Calculated properties

[PBE] rhombohedral CdPO3 [R3, No. 146], ε_[0001] = +2.4%, uniaxial (remark: doubtful): conduction-band effective mass = 1.61 mₑ
[GW (G0W0@PBE)] InGaS2 [Pm]: calculated bandgap = 1.9 eV
[PBEsol] tetragonal YScInN3 [I4mm, No. 107] (remark: doubtful): conduction-band effective mass = 0.28 mₑ
[LDA] Sn4S7Se [Cm], +2% uniaxial strain along [001]: m_h* (harmonic average over directions) = 0.479 mₑ, E_strain = 3.151 meV/atom, applied uniaxial stress (σ > 0 for tension) = 2.283 GPa
[PBEsol] Ti2V2Mn2FeCo [P4mm], -1% uniaxial strain along [001]: mean density of states in a window of roughly ±0.2 eV centred on E_F = 0.638 states/eV per atom, spin polarization near the Fermi level = 25.51 %, max. atomic spin moment m_s = 0.517 μB, E_strain = 1.318 meV/atom, applied uniaxial stress (σ > 0 for tension) = -3.385 GPa
[HSE06] orthorhombic TiGeO4 [Cmmm, No. 65]: calculated smallest valence-to-conduction band gap at the same k-point = 2.809 eV
[HSE06@PBE] tetragonal YAlGa2N4 [I-4, No. 82]: calculated bandgap = 3.2 eV
[PBEsol] Si5C4Ge [P3m1], at 8 GPa: relative volume change = -7.742 %
[revTPSS] tetragonal ordered Zr0.5Ti0.5O2 [P-4m2, No. 115]: calculated smallest valence-to-conduction band gap at the same k-point = 2.497 eV [measured: Zr0.5Ti0.5O2 (alloy, Pbcn): band gap 3.65 eV (diffuse reflectance at room temperature)]
[LDA] ZrSnS4, sheet (remark: doubtful: the gap is so narrow that the bands may be crossed or inverted): calculated bandgap = 0.0 eV
[PBE] hexagonal Ti2Ga [P63/mmc, No. 194]: mean density of states in a window of roughly ±0.2 eV centred on E_F = 1.107 states/eV per atom
[LDA] CsCl-type AgZn: mean density of states in a window of roughly ±0.2 eV centred on E_F = 0.230 states/eV per atom, average Fermi velocity = 14.54 10⁵ m/s, VRH shear modulus G = 27.43 GPa, VRH Young's modulus = 77.21 GPa, elastic constant C11 = 141.8 GPa, elastic constant C12 = 137.7 GPa [measured: C11 101.9 GPa (ultrasonic pulse-echo data of Matsuo 1980)]
[GFN1-xTB (tight binding)] Bi3SbTe6 [Pm], +1.2% uniaxial strain along [100]: E_strain = 0.573 meV/atom, applied uniaxial stress (σ > 0 for tension) = 0.495 GPa
[MACE-MPA-0 (machine-learned potential)] tetragonal ordered Sr0.5Ba0.5RuO3 [P4/mmm, No. 123], -1% (001) biaxial strain: E_strain = 1.784 meV/atom, mean biaxial stress (tension positive) = -2.235 GPa
[PET-OMat-S (machine-learned potential)] rhombohedral AlCu [R-3m, No. 166], ε_[0001] = +1.2%, uniaxial (remark: without LO-TO splitting): highest Γ-point phonon frequency = 280 1/cm
[PBEsol] SnPt2S6, freestanding sheet: E_vac − E_CBM = 4.7 eV
[LDA] monoclinic ordered PbSe0.4Te0.6 [C2/m, No. 12] (remark: doubtful: the gap is so narrow that the bands may be inverted): conduction-band effective mass = 0.11 mₑ
[PBE] monoclinic ordered W0.75Mo0.25Ge0.75Si1.25 [Cm, No. 8], ε_[001] = +0.8%, uniaxial: distance from tungsten to the furthest atom in its first coordination sphere = 2.761 Å, mean lateral strain ε_lat = -0.111 %
[r2SCAN] monoclinic CoPt2NiSi4 [Pm, No. 6]: shortest Pt nearest-neighbour distance = 2.422 Å, distance from platinum to the furthest atom in its first coordination sphere = 2.914 Å
[LDA] rhombohedral Fe3Co4 [R-3m, No. 166]: E_f = 0.0 eV/atom
[r2SCAN] trigonal Lu2Ge2O5 [P-3m1, No. 164], P = 6 GPa: volume = 13 Å^3/atom
[PBEsol] orthorhombic MgTiSc2 [Pmm2, No. 25], P = 8 GPa: a-axis length = 2.921 Å, b lattice parameter = 4.765 Å, lattice constant c = 5.464 Å, theoretical density = 3.539 g/cm^3, average nearest-neighbor distance = 2.921 Å
[PBE] monoclinic FeTi2Te3Se [Cm, No. 8] (remark: doubtful: it includes the strain energy of another functional's geometry): E_f = -0.6 eV/atom
[PBEsol] monoclinic Al12As9SbP2 [Pm, No. 6], +2.4% equibiaxial strain in (010), other strain components zero (remark: doubtful): conduction-band effective mass = 0.13 mₑ
[PBE] trigonal Hf2Nb [P-3m1, No. 164]: volume = 21 Å^3/atom
[PET-OMat-S (machine-learned potential)] YFe2Si2 [I4/mmm], +1% biaxial strain in the (001) plane: volume = 15 Å^3/atom
[GFN1-xTB (tight binding)] tetragonal Pb3SnSeTe3 [P4/mmm, No. 123], +1% uniaxial deformation along [110], cell otherwise fixed: E_strain = 2.660 meV/atom, applied uniaxial stress (σ > 0 for tension) = 3.022 GPa
[PBE] wurtzite AlN [P63mc] (remark: without LO-TO splitting): highest Γ-point phonon frequency = 708 1/cm [measured: AlN (F-43m): highest zone-centre phonon 646 cm⁻¹ (film, infrared spectroscopic ellipsometry)]
[B3LYP] orthorhombic SrPbHfTiO6 [Pmm2, No. 25], ε_[100] = -1.2%, uniaxial: calculated smallest valence-to-conduction band gap at the same k-point = 4.761 eV
[rev-vdW-DF2] trigonal Zr3S4Se2 [P3m1, No. 156]: volume = 23 Å^3/atom
[LDA] tetragonal ZrSi2Ge3 [I-4m2, No. 119]: volume = 23 Å^3/atom
[r2SCAN] rhombohedral MnSe (manganese selenide) [R-3m, No. 166]: max. atomic spin moment m_s = 4.372 μB